DFT results

With rVV10, we obtain for the (11-20) surface of RbLaS2 in R-3m (8.5 Å film) a VBM depth below vacuum of 4.46 eV.
Calculations on a 2D sheet of monoclinic ZnPS₃ in C2/m, #12 (1 monolayer) with LDA yield a VBM depth below vacuum of 6.21 eV.
Calculations on a 2D sheet of hexagonal PbBr₂ in P6₃mc, #186 (1 monolayer) with r2SCAN+rVV10 yield a VBM depth below vacuum of 7.27 eV.
With revPBE+D3(BJ), we obtain for a slab cut parallel to the (111) plane of SrF₂ (~10 Å thick) a VBM depth below vacuum of 7.52 eV.
With HSE06, we obtain for the (010) monoclinic ordered Hf₀.₅Zr₀.₅S₂ surface in P2₁/m, #11 (d_slab = 5.6 Å) a VBM depth below vacuum of 5.50 eV.
With r²SCAN, we obtain for the (101̄0) WZ InAs surface (d_slab = 7.4 Å) a VBM depth below vacuum of 5.14 eV. Measurements on InAs (F-43m) find an ionisation energy of 5.3 eV (photoemission threshold).
Calculations on the (112̄0) trigonal ordered Ga₀.₅Al₀.₅P surface in P3m1, #156 (d_slab = 7.7 Å) with PBEsol yield a VBM depth below vacuum of 5.70 eV.
Calculations on a 2D sheet of orthorhombic GeS in Pnma, #62 (3 ML) with optB88-vdW yield a VBM depth below vacuum of 5.15 eV. Experiment gives GeS (orthorhombic (GeS-type, Pnma)) an ionisation energy of 5.7 eV (photoemission).